Formula	Symmetry	System	Method	Remark	Calculated energy band gap [eV]	observed
Ba2GeMoO6	P4/mmm	-	GGA-PBEsol	-	0.0	-
O₆PbSnTiZr	#44	+1.2% biaxial strain in the (001) plane	SCAN	-	1.9	-
CSi₆Sn	#111	+0.75% uniaxial strain along [001]	B3LYP	doubtful: the k-points may have missed a band edge, or a crossing of bands	0.8	-
BrNa	#194	started as P-62m	PBE0	-	5.4	BrNa (rock-salt, Fm-3m): band gap = 7.5 eV (approximate)
cubic perovskite AlLaO₃	-	-	PW91	-	3.5	AlLaO3 (amorphous): band gap = 5.6 eV
ordered AlSe₀.₇₅S₀.₂₅	#156	on the lattice of Ga4Se3S	HSE	-	1.6	-
NbO₆Rb₂Ta	#225	at 2.5 GPa	HSE06@PBE	-	3.7	-
Ge₂SbScTe₅	#156	+2% biaxial strain in the (0001) plane	PBE+rVV10L	-	0.3	-
GeSe	-	sheet, +3% uniaxial strain along a shortest lattice vector, other dimensions held	HSE	-	1.4	-
GeSb₂Se₄	-	two-dimensional (2D) nanosheet	HSE06@PBE	-	0.5	-
Ba₂CaO₆W	#87	-	HSE06@PBE	-	4.7	optical gap = 3.6 eV (at room temperature, from the onset of optical absorption)
ordered Mg₀.₅Zn₀.₅O	#156	-3% uniaxial strain along [0001]	GW (G₀W₀@LDA)	-	3.8	Mg0.5Zn0.5O (alloy, P63mc): band gap = 4.5 eV (film)
CdGaInO₄	#160	at 7.5 GPa	DFT-LDA	-	0.9	-
Bi2Te3	R-3m	+0.75% biaxial strain in the (0001) plane	PBE+D3(BJ)	-	0.2	unstrained Bi2Te3 (rhombohedral tetradymite, R-3m): band gap = 0.15 eV (spectroscopy)
ordered CdSe₀.₂Te₀.₈	#12	-	WC	-	0.0	CdSe0.2Te0.8 (alloy, F-43m): band gap = 1.43 eV (photoluminescence)
Ba₂O₆SnZr	#123	-	r²SCAN	-	4.0	BaZr0.5Sn0.5O3 (alloy, Pm-3m): band gap = 4.2 eV (UV-vis diffuse reflectance at room temperature)
ordered WS₀.₅Se₁.₅	#156	-	GFN1-xTB (tight binding)	-	1.4	-
CaFCl	P4/nmm	on the lattice of SrFCl	HSEsol	-	6.4	-
alpha-AlF3	R-3c	-	DFT-LDA	-	8.1	band gap = 11.0 eV (approximate value)
CdIn2Se4	C2	-	PBE0@PBE	-	2.4	CdIn2Se4 (phase not stated): band gap = 1.51 eV (indirect)
FeB-type SiTi	-	+1% uniaxial strain along [010]	PBE+rVV10L	-	0.0	unstrained SiTi (Pnma): band gap = 0 eV (metallic, no gap)
2H-Se₂W	-	-1% biaxial strain in the (0001) plane	r²SCAN0	-	2.1	unstrained Se2W (P63/mmc): band gap = 1.25 eV (an indirect gap, at an unstated temperature)
HfO₉Sr₃TiZr	#38	at 3 GPa	DFT-LDA	-	2.6	-
TiWZn₆	#123	+1% biaxial strain in the (001) plane	DFT-LDA	-	0.0	-
CdHg3Te4	P-4m2	-	GGA-PBEsol	-	0.0	-
InLiS₂	#156	-	HSE	-	1.5	InLiS2 (orthorhombic, Pna21): band gap = 3.57 eV
LuO₃Y	#167	-	r²SCAN	-	3.7	-
Ga2SeS	P-6m2	-	HSE06@PBE	-	1.8	-
CaMn₂Te₃	#164	-	r²SCAN	not the ground state	0.5	-
wurtzite InP	#186	-	r²SCAN	-	1.1	InP (P63mc): band gap = 1.42 eV (nanostructure, 300 K, photoluminescence)
Mg2PI	R3m	on the lattice of Mg2AsI	HSE06@PBE	-	1.8	-
BiSb₅Te₉	-	two-dimensional (2D) nanosheet, +2% uniaxial strain in its plane, at right angles to a shortest lattice vector, other dimensions held	GGA-PBE	-	0.6	-